First-principles data

r²SCAN+D3(BJ) gives ruthenium(VIII) oxide (RuO₄) (C2/c) (+2% (001) biaxial strain) a cell volume per atom of 15.0 Å³ per atom.

DFT (PBEsol) gives CsCl-type CaCd a cell volume per atom of 26.8 Å³ per atom.

TPSS predicts that TaW2Mo5 (I4/mmm) has a cell volume per atom of 15.9 Å³ per atom.

DFT (r2SCAN) predicts that K₂SrTa₂O₇ (I4/mmm) (uniaxial strain ∥ [110]: -3%) has a cell volume per atom of 14.2 Å³ per atom. Experiment gives unstrained K2SrTa2O7 (I4/mmm) a volume of 14.42 Å³/atom (diffraction).

PET-OMat-S (machine-learned potential) predicts that Al6BAs7 (R3m) has a cell volume per atom of 22.2 Å³ per atom.

DFT (r2SCAN) gives L12 TiIr₃ a cell volume per atom of 14.3 Å³ per atom. Measurements on it find a volume of 14.21 Å³/atom (diffraction).

MACE-MPA-0 (machine-learned potential) gives Hf₂FePtSb₂ (I4̄2d) (-1.2% (001) biaxial strain) a cell volume per atom of 19.8 Å³ per atom.

PET-OMat-S (machine-learned potential) predicts that CdSnAsP (C2) has a cell volume per atom of 27.8 Å³ per atom.

hybrid DFT (HSE06) predicts that MoNiAg₂Al₆ (Amm2) (P = 9 GPa) has a cell volume per atom of 14.1 Å³ per atom.

SevenNet-0 (machine-learned potential) predicts that FeNiF₆ (R3̄) (P = 2 GPa) has a cell volume per atom of 12.2 Å³ per atom.

Stillinger-Weber (force field) gives CdZn4Se3Te2 (Cm) a cell volume per atom of 25.9 Å³ per atom.

DFT (r2SCAN) gives Na₄NpO₅ (I4/m) a cell volume per atom of 12.9 Å³ per atom. In experiments on it, the volume is 13.10 Å³/atom (298 K, diffraction).